potassium metaantimonate [#148] / PBE0@PBE / computed band gap: 5.39 eV
NbCuCs₂Se₄ [#70], 1 GPa / PBEsol / volume: 30.8 Å³/atom [experimental value: NbCuCs2Se4 (Fddd) at ambient pressure: volume = 33.39 Å³/atom (293 K, diffraction)]
Ag₂Co₂MnMg [#11], -1.5% uniaxial deformation along [001] / PBEsol / largest Mg–ligand distance in the first coordination shell: 2.768 angstrom / ⟨ε⊥⟩: 0.639 %
Ge₂Sc₂Te₅ [#164] / PBEsol / electron effective mass m*: 0.47 m_0
ordered Sn₀.₂Si₀.₈C [#156] / SCAN / electron effective mass m*: 0.34 m_0
MnTe [P63/mmc], +1.5% biaxial strain in the (11-20) plane / PBE / magnetization M: 0.00 μ_B/atom
AlZrB₄ [#47], -1% equibiaxial strain in (001) / PBE (remark: without LO-TO splitting) / top zone-centre optical mode: 935 1/cm
Sn2SbPCl2, sheet, on the lattice of Sn2AsPCl2 / HSE06@PBE (remark: doubtful) / ionization energy: 5.09 eV
MgAl2O4 spinel [Fd-3m] / r2SCAN+D3(BJ) / hole conductivity effective mass (directional harmonic mean): 2.656 m_0
ordered PbS₀.₅Se₀.₂₅Te₀.₂₅ [#6] / optB88-vdW / lowest ω_opt(Γ) (< 0 if imaginary): 22.22 1/cm
TiSSe [P-6m2], P-6m2 order with 50% unlike pairs / rev-vdW-DF2 (remark: doubtful) / DOS within ~0.4 eV of EF: 0.383 states/eV per atom
AlIn₅N₃Sb₃ [#6] / PBE / volume: 24.8 Å³/atom
VMnC₂ [#187], -1% uniaxial deformation along [0001] / MACE-MPA-0 (machine-learned potential) / E(ε) − E(0): 1.098 meV per atom / uniaxial stress σ (positive in tension): -4.042 GPa
cesium hexabromoselenate [#225], +2.4% uniaxial deformation along [111] / MACE-MPA-0+D3(BJ) (machine-learned potential) / volume: 35.5 Å³/atom
TaSiCSn [P3m1], at 5 GPa / PBEsol / unit-cell parameter a: 3.101 angstrom / c-axis lattice parameter: 22.89 angstrom / density: 8.879 g/cm^3 / mean nearest-neighbour distance: 2.157 angstrom / shortest bond length from Si to its first coordination sphere: 1.766 angstrom / largest Si–ligand distance in the first coordination shell: 1.903 angstrom
ordered AlTe₀.₂₅Se₀.₅S₀.₂₅, ultrathin sheet, +2% in-plane uniaxial strain perpendicular to the shortest lattice vector / PBEsol+D3 (remark: doubtful) / ionization energy: 5.28 eV
LiGa3 [Pm-3m], on the lattice of LuGa3 / PBEsol / Poisson's ratio (Voigt–Reuss–Hill average): 0.312 / transverse wave speed cT in a polycrystalline solid: 1.708 km s⁻¹ / ΘD (elastic): 217.9 K
Al₂Ga₃InP₆ [#8], (100)-plane biaxial strain: +2.4%, cell clamped out of plane / GFN1-xTB (tight binding) / E(ε) − E(0): 12.88 meV per atom / mean in-plane normal stress in the tension-positive convention: 3.611 GPa
WHf₃C₄ [#166], -1.2% equibiaxial strain in (112̄0) / SevenNet-0 (machine-learned potential) / E(ε) − E(0): 4.676 meV per atom / mean in-plane normal stress in the tension-positive convention: -5.322 GPa
NaS [P63/mmc] / WC / ΔHf: -0.32 eV atom⁻¹ [experimental value: NaS (P-62m): formation enthalpy = -48.1 kcal/mol (298 K)]
ZnMgGeSb₂ [#187], 1.5 GPa / PBEsol / DOS within ~0.2 eV of EF: 0.371 states/eV per atom
NbTaS₅ [#8] / PBE / electron effective mass m*: 0.64 m_0
BaSrF4 [P4/nmm], -0.5% biaxial strain in the (001) plane / LDA / E(ε) − E(0): 0.351 meV per atom / mean in-plane normal stress in the tension-positive convention: -0.688 GPa
ordered Ti₀.₅Hf₀.₅O₂ [#216], -0.5% equibiaxial strain in (001) / r²SCAN / computed min. direct gap: 4.590 eV